Computed values

C20H28I2O4 [P21/c] by DD-r2SCANH => calculated E_g 6.3 eV
Fr3KBr4 [Cmmm], +3% uniaxial strain along [010], other dimensions held by v2-sregTM => calculated E_g 3.8 eV
CsBe4As3 [P4/mmm] by M06-SX => calculated E_g 1.2 eV
C8H22N2O20 [P-1], at 4.5 GPa by HSE06+D3(BJ) => calculated E_g 4.7 eV; vs measured: C8H22N2O20 (P-1) at ambient pressure: optical gap = 4.01 eV
MgSnF6 [Fm-3m], on the lattice of MgTiF6 by TASK => calculated E_g 8.4 eV
NaLi2AgI4 [Aem2] by HSEsol => calculated E_g 3.9 eV
C6F15P [R-3] by r2SCANh => calculated E_g 6.2 eV
Ga4AlInN6 [Cmmm], +1.6% uniaxial strain along [001], other dimensions held by HSE => calculated E_g 1.3 eV
NbPtSe2Te2 [P-3m1] by LDA (VWN) => calculated E_g 0.0 eV
Ga2B2As3Sb [P3m1], -2% biaxial strain in the (10-10) plane by HSE => calculated E_g 0.0 eV
Hf5C4N [Immm] by HSE => calculated E_g 0.0 eV
C5RuSe5 [C2/c], at 2 GPa by HSE => calculated E_g 1.5 eV
CrRuFe2 [P4/mmm] by AM05+SOC (remark: doubtful) => calculated E_g 0.0 eV
ReTe2 [P-6m2], on the lattice of WTe2 by HSE => calculated E_g 0.0 eV
Al3MoC4 [R-3m] by HSE => calculated E_g 0.0 eV
TiCo4Ge3 [I4/mmm], -2.4% biaxial strain in the (001) plane by r²SCAN => calculated E_g 0.0 eV
Mg2MnN3 [P-1] by HSE => calculated E_g 2.0 eV
ScInAl2N4 [Cmmm] by AM05 => calculated E_g 1.9 eV
AuAlGeSe4 [I-4] by LDA => calculated E_g 0.7 eV
TaSn3S7Te [P3m1] by r2SCAN+D3(BJ) => calculated E_g 0.0 eV
Ni4CuSe8 [F-43m] by GGA-PBEsol => calculated E_g 0.0 eV
C10H7As3 [P-1] by HSE06+D3 => calculated E_g 2.2 eV
Mg2BeHg9S6Te6 [Cm] by GGA-PBEsol => calculated E_g 0.0 eV
Nb2Fe3Sn2 [R3m] by r²SCAN => calculated E_g 0.8 eV